DFT results

* yttrium silicide YSi2 (P6/mmm): DFT-PBEsol E_f -0.6 eV per atom
* LiH2OCl (Cmcm), +1.5% biaxial strain in the (100) plane: DFT-PBE (remark: doubtful) harmonic mean of the directional hole effective masses 1.798 m_e
* BiHfSrNaO6 (F-43m): optB88-vdW calculated smallest valence-to-conduction band gap at the same k-point 1.701 eV
* cadmium zinc vanadium oxide CdZnV2O7 (C2), +0.75% biaxial strain in the (001) plane: DFT (LDA) energy relative to the unstrained structure 0.284 meV atom⁻¹, direction-averaged in-plane stress σ_ip (positive for tension) 0.722 GPa
* LuTeF (R-3m): SevenNet-l3i5 (machine-learned potential) frequency of the lowest Γ-point optical mode (negative values denote imaginary frequencies) 29.22 cm^-1
* tantalum arsenide TaAs (I4_1md), -2.25% biaxial strain in the (001) plane: SevenNet-0+D3(BJ) (machine-learned potential) energy relative to the unstrained structure 13.26 meV atom⁻¹, direction-averaged in-plane stress σ_ip (positive for tension) -5.308 GPa
* potassium lithium indium fluoride K4LiInF8 (C2/m): DFT-PBE E_f -2.7 eV per atom
* ordered Ge0.25Si0.75 (R3m): Tersoff (force field) (remark: without LO-TO splitting) highest phonon wavenumber at q = 0 (without LO–TO splitting) 518 cm^-1 [experiment: Ge0.25Si0.75 (diamond-type random alloy, Fd-3m): highest zone-centre phonon 502 cm⁻¹ (film, 300 K, Raman scattering)]
* ordered GaP0.5As0.5 (P3m1): DFT-PBEsol harmonic mean of the directional hole effective masses 0.149 m_e
* hafnium tin sulfide HfSn4S10 (P-3m1): DFT (LDA) harmonic mean of the directional hole effective masses 0.923 m_e
* sulvanite-type NbCu3S4: DFT-r2SCAN harmonic mean of the directional hole effective masses 0.778 m_e
* AlMgSe2I (P2/m): DFT-PBEsol frequency of the lowest Γ-point optical mode (negative values denote imaginary frequencies) 39.07 cm^-1, average ε_∞ 6.636, long-wavelength refractive index n_∞ averaged over polarisation directions 2.576